crystal	space group	theory	result	experiment
Ba2CaSeO6	Fm-3m	r2SCAN meta-GGA	Hill-averaged Poisson ratio 0.248; polycrystalline longitudinal elastic wave velocity v_l 6.198 km s⁻¹; polycrystalline shear wave velocity 3.586 km s⁻¹; Debye temperature derived from elastic moduli 493.4 K	-
BaLa2S4	Fd-3m	MACE-MPA-0+D3(BJ) (machine-learned potential)	Hill-averaged Poisson ratio 0.464	-
NaTaF6	Fm-3m	PBEsol+D3(BJ)-ATM	Hill-averaged Poisson ratio 0.318	-
Pt6SnSb	Fm-3m	DFT (PBEsol)	Hill-averaged Poisson ratio 0.394; polycrystalline longitudinal elastic wave velocity v_l 4.009 km s⁻¹; polycrystalline shear wave velocity 1.674 km s⁻¹; Debye temperature derived from elastic moduli 222.7 K	-
ZrAuCuSn	Pmmm	DFT (PBEsol)	Hill-averaged Poisson ratio 0.319; polycrystalline longitudinal elastic wave velocity v_l 4.327 km s⁻¹; polycrystalline shear wave velocity 2.233 km s⁻¹; Debye temperature derived from elastic moduli 284.4 K	-
MgK2ZnH6	Fm-3m	B3LYP	Hill-averaged Poisson ratio 0.263; polycrystalline longitudinal elastic wave velocity v_l 5.448 km s⁻¹; polycrystalline shear wave velocity 3.089 km s⁻¹; Debye temperature derived from elastic moduli 442.2 K	-
NaMgLa2	Pmm2	DFT (PBEsol)	Hill-averaged Poisson ratio 0.274; polycrystalline longitudinal elastic wave velocity v_l 2.848 km s⁻¹; polycrystalline shear wave velocity 1.588 km s⁻¹; Debye temperature derived from elastic moduli 167.7 K	-
α-Cr	-	PET-OMAD-S (machine-learned potential)	Hill-averaged Poisson ratio 0.333; polycrystalline longitudinal elastic wave velocity v_l 6.903 km s⁻¹; polycrystalline shear wave velocity 3.456 km s⁻¹; Debye temperature derived from elastic moduli 517.4 K	Poisson's ratio 0.21 (polycrystal, 295 K), longitudinal speed of sound 6.61 km/s (at 293 K), transverse speed of sound 4.005 km/s (polycrystal, 293 K), Debye temperature 630 K (bcc)
WVSiN	Pmm2	DFT (PBEsol)	Hill-averaged Poisson ratio 0.325; polycrystalline longitudinal elastic wave velocity v_l 6.336 km s⁻¹; polycrystalline shear wave velocity 3.230 km s⁻¹; Debye temperature derived from elastic moduli 471.0 K	-
AuSbSn	F-43m	DFT-LDA	Hill-averaged Poisson ratio 0.435; polycrystalline longitudinal elastic wave velocity v_l 3.218 km s⁻¹; polycrystalline shear wave velocity 1.090 km s⁻¹; Debye temperature derived from elastic moduli 126.7 K	-
Zr3As4	I-43d	DFT (PBEsol)	Hill-averaged Poisson ratio 0.267; polycrystalline longitudinal elastic wave velocity v_l 5.512 km s⁻¹; polycrystalline shear wave velocity 3.108 km s⁻¹; Debye temperature derived from elastic moduli 387.1 K	-
Cu3PSe4	P-43m	DFT (PBEsol)	Hill-averaged Poisson ratio 0.356; polycrystalline longitudinal elastic wave velocity v_l 4.391 km s⁻¹; polycrystalline shear wave velocity 2.078 km s⁻¹; Debye temperature derived from elastic moduli 255.9 K	-